Within HSE06, ZrPt (No. 51) (remark: without LO-TO splitting) is found to have a highest optical phonon frequency at Γ of 196 1/cm.
Within PET-MAD-S 1.6 (machine-learned potential), SrCaF4 (No. 141) (remark: without LO-TO splitting) is found to have a highest optical phonon frequency at Γ of 370 1/cm.
Within PET-OMAD-S (machine-learned potential), Zr2InMg (No. 123) (remark: without LO-TO splitting) is found to have a highest optical phonon frequency at Γ of 279 1/cm.
ZrNbAlC (No. 186) was studied in MACE-MPA-0 (machine-learned potential) (remark: without LO-TO splitting), where its highest optical phonon frequency at Γ equals 509 1/cm.
Experimentally, BeTe (F-43m) has a highest zone-centre phonon of 461 cm⁻¹ (film, Raman scattering). Within PBEsol, BeTe (F-43m) (remark: without LO-TO splitting) is found to have a highest optical phonon frequency at Γ of 472 1/cm.
Within PBEsol, Zn3WN4 (I-42m) (remark: without LO-TO splitting) is found to have a highest optical phonon frequency at Γ of 875 1/cm.
Mg6La4CuAg (No. 42) was studied in SevenNet-l3i5 (machine-learned potential) (remark: doubtful: it relaxed to a cell whose proportions differ from the given one's by over 8%; without LO-TO splitting), where its highest optical phonon frequency at Γ equals 220 1/cm.
Within r2SCAN, AgIn2PSe2 (No. 119) (biaxial ε_∥ = -1%, (001) plane) (remark: without LO-TO splitting) is found to have a highest optical phonon frequency at Γ of 319 1/cm.
BaNi2P2 (No. 139) (biaxial ε_∥ = +2.4%, (001) plane) was studied in r2SCAN (remark: without LO-TO splitting), where its highest optical phonon frequency at Γ equals 326 1/cm.
Ir2CuZn (No. 99) was studied in PET-MAD-S 1.6 (machine-learned potential) (remark: without LO-TO splitting), where its highest optical phonon frequency at Γ equals 230 1/cm.
YAlF6 (No. 225) (biaxial ε_∥ = -3%, (001) plane) was studied in PBEsol (remark: without LO-TO splitting), where its highest optical phonon frequency at Γ equals 722 1/cm.
Mg2Hg5S7 (No. 160) (under +4.5% shear between [0001] and [1-100]) was studied in PBEsol (remark: without LO-TO splitting), where its highest optical phonon frequency at Γ equals 356 1/cm.
Within PBEsol, YGaF6 (Fm-3m) (remark: without LO-TO splitting) is found to have a highest optical phonon frequency at Γ of 638 1/cm.
Within r2SCAN, MgCd5S2Te4 (No. 156) (at a pressure of 1.5 GPa) (remark: without LO-TO splitting) is found to have a highest optical phonon frequency at Γ of 377 1/cm.
Within PBE0, Rb2ZnSnTe4 (No. 121) (at the lattice parameters of Rb2ZnGeTe4) (remark: without LO-TO splitting) is found to have a highest optical phonon frequency at Γ of 208 1/cm.
BSi2P (No. 122) (at a pressure of 6 GPa) was studied in HSE06 (remark: without LO-TO splitting), where its highest optical phonon frequency at Γ equals 822 1/cm.
SrBi2O6 (No. 162) was studied in PBEsol (remark: without LO-TO splitting), where its highest optical phonon frequency at Γ equals 560 1/cm.
In experiments on unstrained SnO2 (rutile (cassiterite), P42/mnm), the highest zone-centre phonon is 773 cm⁻¹ (Raman). Within HISS, rutile SnO2 (P42/mnm) (+1.5% biaxial strain in the (100) plane, other dimensions held) (remark: without LO-TO splitting) is found to have a highest optical phonon frequency at Γ of 779 1/cm.
Within HSE12s, SrCuSn2Si (No. 107) (at the lattice parameters of SrPtSn2Si) (remark: without LO-TO splitting) is found to have a highest optical phonon frequency at Γ of 310 1/cm.
Within r2SCAN, Li2CdSnBr6 (No. 146) ((10-10) plane strained biaxially by +1.5%, remaining dimensions unchanged) (remark: without LO-TO splitting) is found to have a highest optical phonon frequency at Γ of 214 1/cm.
NiAg2Cu3 (No. 10) was studied in PBEsol (remark: without LO-TO splitting), where its highest optical phonon frequency at Γ equals 250 1/cm.
Experiment gives InP (F-43m) a highest zone-centre phonon of 304 cm⁻¹ (at room temperature, by Raman scattering, on a single crystal). zinc-blende indium phosphide (No. 216) (biaxial ε_∥ = -0.75%, (110) plane) was studied in r2SCAN (remark: without LO-TO splitting), where its highest optical phonon frequency at Γ equals 301 1/cm.
Rb3NaAuICl2 (Pm) (+2.25% shear strain between [100] and [010]) was studied in HSE06 (remark: without LO-TO splitting), where its highest optical phonon frequency at Γ equals 142 1/cm.
Within PET-OMat-S (machine-learned potential), Li3TaTe4 (No. 215) (remark: without LO-TO splitting) is found to have a highest optical phonon frequency at Γ of 330 1/cm.
Within r2SCAN, thallium(I) selenide (No. 164) (remark: without LO-TO splitting) is found to have a highest optical phonon frequency at Γ of 105 1/cm.
Within HSE06, Ag2InGaSe2Te2 (No. 5) (remark: without LO-TO splitting) is found to have a highest optical phonon frequency at Γ of 227 1/cm.
Within PET-OMat-S (machine-learned potential), Rb2HfBr4I2 (No. 12) (at the lattice parameters of Rb2TiBr4I2) (remark: without LO-TO splitting) is found to have a highest optical phonon frequency at Γ of 190 1/cm.
Within N12, A15 Ti3Pd (remark: without LO-TO splitting) is found to have a highest optical phonon frequency at Γ of 265 1/cm.
copper aluminum ditelluride (No. 6) was studied in PET-OMAD-S+D3(BJ) (machine-learned potential) (remark: doubtful; without LO-TO splitting), where its highest optical phonon frequency at Γ equals 359 1/cm.
Within PBEsol, K3Cl2Br (P-3m1) (remark: without LO-TO splitting) is found to have a highest optical phonon frequency at Γ of 178 1/cm.
Within BLYP, RbAgCaH4 (No. 107) (remark: without LO-TO splitting) is found to have a highest optical phonon frequency at Γ of 1488 1/cm.
D022 VPd3 (I4/mmm) (+2% biaxial strain in the (001) plane) was studied in vdW-DF2 (remark: without LO-TO splitting), where its highest optical phonon frequency at Γ equals 185 1/cm.